Computed values

derived from r2SCAN and from AFQMC on cohesion (with the RPA's size correction) predicts that AlZn₂O₂N (Cmc2₁) has an E_coh/V (AFQMC) of 0.401 eV/Å³.

DD-RSH-CAM with spin-orbit coupling gives YScO3 (Pnma) a calculated energy band gap of 7.73 eV. Experiment gives YScO3 (amorphous) a band gap of 6.0 eV (film).

r2SCAN gives AlHg₂CuS₄ (I4̄2m) a crystallographic density D_x of 5.88 g/cm3, an energy relative to competing phases of 32 meV/atom and an atomization energy per atom of 3.10 eV/atom.

HSE06 gives pyrochlore yttrium hafnate (Fd3̄m) a HSE06-calculated position of the strongest infrared absorption line of 305 cm-1, a HSE06 I_IR of the most intense line of 5682 km/mol per formula unit, a volume-normalised total infrared band strength at the HSE06 level of 78.85 km/mol per Å³, a HSE06 IR intensity ratio I_max/ΣI of 51 % and a highest Γ-point phonon frequency without LO–TO splitting (HSE06) of 806 cm-1.

r2SCAN+U gives Ti₂AlO₅ (Cmc2₁) a crystallographic density D_x of 3.83 g/cm3 and an energy relative to competing phases of 28 meV/atom.

HSE06 gives Gd₂BaO₄ (Pnma) a calculated E_g (direct) of 4.70 eV, a calculated E_gap with SO coupling of 4.68 eV, a crystallographic density D_x of 7.58 g/cm3 and an energy relative to competing phases of -18 meV/atom.

r2SCAN predicts that CuAg₂PSe₄ (I4̄) has a magnetization M of 0.00 μ_B/atom.

r2SCAN predicts that TlAsO2 (Pbcm) has a shear modulus of elasticity of 6 GPa and a Young's modulus (Y) of 16 GPa.

r2SCAN predicts that a (100) slab of NaClF₄ (I4/mcm) has an IP of 8.25 eV.

r2SCAN predicts that Mn₂YSi₂ (I4/mmm) has a formation energy of -0.63 eV/atom.

r2SCAN+rVV10 predicts that rhodium silicide (Pnma) has a volume of 13.6 Å3/atom. Measurements on RhSi (P21/c) find a volume of 13.04 Å³/atom (diffraction).

r2SCAN gives a (110) slab of Zn₅Hf₃ (Cmcm) a vacuum work function of 4.36 eV.